Task: estimate the SevenNet-0 (machine-learned potential) result for Mg6TiO8 (space group Fm-3m) (remark: without LO-TO splitting).
Answer: ω_max(Γ) 612 1/cm

Q: What does r2SCAN give for NaUO4 (space group R-3m) (+3.6% biaxial strain in the (0001) plane, other dimensions held) (remark: without LO-TO splitting)?
A: The ω_max(Γ) is 772 1/cm.

Q: What does r2SCAN give for RhCoHgAl (space group F-43m) (remark: doubtful: the cells may be in different spin or electronic states, so their differences needn't come from the stated change; without LO-TO splitting)?
A: The ω_max(Γ) is 237 1/cm.

Q: What does MACE-MPA-0 (machine-learned potential) give for HgBe2SeTe2 (space group C222) (remark: without LO-TO splitting)?
A: The ω_max(Γ) is 451 1/cm.

Q: What does MACE-MPA-0 (machine-learned potential) give for DyLuNi2Ga4 (space group Amm2) (remark: not the ground state; without LO-TO splitting)?
A: The ω_max(Γ) is 206 1/cm.

Task: estimate the PET-MAD-S 1.6 (machine-learned potential) result for CaGa2Po4 (space group I422) (remark: without LO-TO splitting).
Answer: ω_max(Γ) 203 1/cm

Task: estimate the PBEsol result for Nb2Rh2InSb (space group I-42d) (remark: without LO-TO splitting).
Answer: ω_max(Γ) 238 1/cm

Task: estimate the r2SCAN+D3(BJ) result for C10H14O4Pt (space group P-1) (remark: without LO-TO splitting).
Answer: ω_max(Γ) 3199 1/cm

Task: estimate the MACE-MPA-0 (machine-learned potential) result for Pb4Hf3O10 (space group I4/mmm) (remark: without LO-TO splitting).
Answer: ω_max(Γ) 724 1/cm

Task: estimate the PET-OMat-S (machine-learned potential) result for NbNi4 (space group R-3m) (remark: without LO-TO splitting).
Answer: ω_max(Γ) 276 1/cm

Q: What does MACE-MPA-0 (machine-learned potential) give for GdYO4 (space group Cm) (remark: without LO-TO splitting)?
A: The ω_max(Γ) is 873 1/cm.

Q: What does PET-OMat-S (machine-learned potential) give for Mg2Be2S3Te (space group Pmmm) (remark: without LO-TO splitting)?
A: The ω_max(Γ) is 406 1/cm.

Task: estimate the PET-OMat-S (machine-learned potential) result for Zn2Ge3 (space group C2/m) (remark: without LO-TO splitting).
Answer: ω_max(Γ) 168 1/cm

Q: What does r2SCAN give for D024 ZrPd3 (remark: without LO-TO splitting)?
A: The ω_max(Γ) is 212 1/cm.

Task: estimate the PET-OMat-S (machine-learned potential) result for GeC2P4 (space group Pn-3m) (remark: without LO-TO splitting).
Answer: ω_max(Γ) 1264 1/cm

Q: What does WC give for cubic barium disilicide (+1.5% biaxial strain in the (001) plane) (remark: without LO-TO splitting)?
A: The ω_max(Γ) is 357 1/cm.
As measured, BaSi2 (orthorhombic, Pnma) has a highest zone-centre phonon of 486 cm⁻¹ (film, Raman microscopy).

Task: estimate the PBEsol result for LaNa3S3 (space group R-3) (remark: without LO-TO splitting).
Answer: ω_max(Γ) 283 1/cm

Q: What does r2SCAN give for rock-salt TaC (space group Fm-3m) (+1.6% biaxial strain in the (001) plane) (remark: without LO-TO splitting)?
A: The ω_max(Γ) is 546 1/cm.

Task: estimate the PBEsol result for KN3 (potassium azide) (space group R-3m) (remark: without LO-TO splitting).
Answer: ω_max(Γ) 2205 1/cm
Experiment gives KN3 (I4/mcm) a highest zone-centre phonon of 2030 cm⁻¹ (powder, IR spectroscopy).

Task: estimate the SevenNet-0 (machine-learned potential) result for KRhCl6 (space group R-3) (remark: doubtful: it relaxed to a cell whose proportions differ from the given one's by over 8%; without LO-TO splitting).
Answer: ω_max(Γ) 322 1/cm

Task: estimate the PET-OMat-S (machine-learned potential) result for Ba6MgAu (space group I4/mmm) (remark: without LO-TO splitting).
Answer: ω_max(Γ) 166 1/cm

Task: estimate the HSE03 result for CrRu8 (space group I4/mmm) (remark: without LO-TO splitting).
Answer: ω_max(Γ) 241 1/cm

Task: estimate the PBEsol result for Ti7Te (space group Fm-3m) (remark: without LO-TO splitting).
Answer: ω_max(Γ) 274 1/cm

Task: estimate the r2SCAN+D3(BJ) result for C2H6Br2SSe (space group P21/c) (at 1.5 GPa) (remark: without LO-TO splitting).
Answer: ω_max(Γ) 3191 1/cm

Task: estimate the SevenNet-l3i5 (machine-learned potential) result for MgTi2Pt9 (space group P4/mmm) (remark: without LO-TO splitting).
Answer: ω_max(Γ) 268 1/cm

Task: estimate the PBEsol result for HgMgTe2 (space group P3m1) (remark: without LO-TO splitting).
Answer: ω_max(Γ) 243 1/cm

Task: estimate the SevenNet-l3i5 (machine-learned potential) result for BaGeTeO6 (space group P-6c2) (remark: without LO-TO splitting).
Answer: ω_max(Γ) 690 1/cm

Task: estimate the PET-OMAD-S (machine-learned potential) result for Rb2YBiS4 (space group P2/m) (remark: without LO-TO splitting).
Answer: ω_max(Γ) 257 1/cm

Q: What does HSE06 give for CaCu2Ga (space group R-3m) (remark: without LO-TO splitting)?
A: The ω_max(Γ) is 222 1/cm.

Q: What does PBEsol give for Li5AgCu (space group Imm2) (remark: without LO-TO splitting)?
A: The ω_max(Γ) is 408 1/cm.

Q: What does r2SCAN give for InAlPAs (space group Pmn21) (remark: without LO-TO splitting)?
A: The ω_max(Γ) is 421 1/cm.

Task: estimate the MACE-MPA-0 (machine-learned potential) result for Hf8V (space group I4/mmm) (remark: without LO-TO splitting).
Answer: ω_max(Γ) 117 1/cm